Simulation summary

CsCl-type nickel monoaluminide by optB88-vdW -> volume 12.0 Å³/atom; vs experimental value: volume 11.96 Å³/atom (diffraction)
Al2BAs3 (I-4m2), at 4 GPa by GGA-PBEsol -> volume 18.8 Å³/atom
LiAgB$_{2}$S$_{4}$ (I-4, No. 82) by HSE -> volume 15.4 Å³/atom
ordered HgSi$_{0.5}$Ge$_{0.5}$Te (Pm, No. 6) by r²SCAN+rVV10 -> volume 25.9 Å³/atom
ordered PbS$_{0.2}$Se$_{0.6}$Te$_{0.2}$ (I4mm, No. 107), -0.75% uniaxial deformation along [001] by HSE -> volume 30.1 Å³/atom
Y$_{4}$Cu$_{3}$AgSn$_{2}$ (Cm, No. 8) by GAM (remark: doubtful: it relaxed to a cell whose proportions differ from the given one's by over 8%) -> volume 22.6 Å³/atom
In7P2As2Sb3 (R3m), +1.2% uniaxial strain along [0001] by GGA-PBEsol -> volume 30.2 Å³/atom
Ga5PBi3Sb (R3m) by PET-OMAD-S (machine-learned potential) -> volume 28.5 Å³/atom
Mg$_{2}$AgGaTe$_{4}$ (I-42m, No. 121) by GGA-PBEsol -> volume 31.6 Å³/atom
ScIn$_{2}$N$_{3}$ (P-3m1, No. 164), under biaxial strain of -0.5% in the (0001) plane by SOGGA -> volume 11.9 Å³/atom
Ti$_{4}$FeZn (P4/mmm, No. 123) by r²SCAN+rVV10 -> volume 14.9 Å³/atom
gallium vanadate (GaVO$_{4}$) (I-4, No. 82) by GGA-PBEsol -> volume 20.4 Å³/atom
In$_{3}$SbP$_{3}$As (Amm2, No. 38) by GGA-PBEsol -> volume 25.1 Å³/atom
half-Heusler ZrIrAs (F-43m) by GGA-PBEsol -> volume 18.8 Å³/atom
sulfur dioxide (SO$_{2}$) (P2$_{1}$, No. 4), at 6 GPa by HSE06+D3 -> volume 13.8 Å³/atom; vs experimental value: SO2 (Aea2) at ambient pressure: volume 18.45 Å³/atom (143 K, diffraction)
AlGa$_{4}$N$_{3}$O$_{3}$ (Pmm2, No. 25) by MS0 -> volume 12.1 Å³/atom
Mg$_{4}$IrAuIn$_{2}$ (P-6m2, No. 187) by r²SCAN -> volume 20.0 Å³/atom
B$_{2}$AsP (P3m1, No. 156), periodic 4/4 multilayer by r²SCAN -> volume 12.7 Å³/atom
MnHgCl$_{2}$ (C2/m, No. 12), under biaxial strain of +2.4% in the (010) plane by SevenNet-0 (machine-learned potential) (remark: doubtful: it relaxed to a cell whose proportions differ from the given one's by over 8%) -> volume 32.2 Å³/atom
Sc$_{2}$B$_{3}$C (Imm2, No. 44) by GGA-PBEsol -> volume 9.2 Å³/atom
ordered Ba$_{0.75}$Ca$_{0.25}$Se (P4/mmm, No. 123), -4.5% uniaxial deformation along [110] by r²SCAN -> volume 33.3 Å³/atom
ordered VW$_{0.5}$Mo$_{0.5}$ (Fm-3m, No. 225), at 6 GPa by LDA -> volume 13.4 Å³/atom
Mo$_{3}$RuN$_{4}$ (P-3m1, No. 164) by optB88-vdW -> volume 10.2 Å³/atom
ordered Mo$_{0.25}$W$_{0.75}$O$_{3}$ (P4, No. 75) by MACE-MPA-0 (machine-learned potential) -> volume 14.4 Å³/atom
TiGeO$_{4}$ (I-4m2, No. 119), under biaxial strain of -1% in the (001) plane by r²SCAN -> volume 10.9 Å³/atom
Pb2ZnSSe2 (Imm2) by r²SCAN -> volume 24.9 Å³/atom
In$_{2}$Ga$_{5}$P$_{6}$Sb (R3m, No. 160) by PET-OMAD-S (machine-learned potential) -> volume 22.7 Å³/atom
stannite copper cadmium tin selenide, +1.5% uniaxial deformation along [001] by r²SCAN+D3(BJ)+SOC -> volume 24.2 Å³/atom; vs experimental value: unstrained Cu2CdSnSe4 (I-42m): volume 24.26 Å³/atom (diffraction)
beta-HgS (F-43m) by HSE -> volume 26.0 Å³/atom; vs experimental value: volume 25.05 Å³/atom (diffraction)
ordered ZnS$_{0.2}$Se$_{0.6}$Te$_{0.2}$ (R3m, No. 160) by LDA -> volume 22.6 Å³/atom
Ba$_{2}$SrO$_{3}$ (Cmcm, No. 63), at 6 GPa by LDA -> volume 17.3 Å³/atom
ordered Pt$_{2}$Ge$_{0.5}$Si$_{0.5}$ (P4/mmm, No. 123) by HISS -> volume 15.7 Å³/atom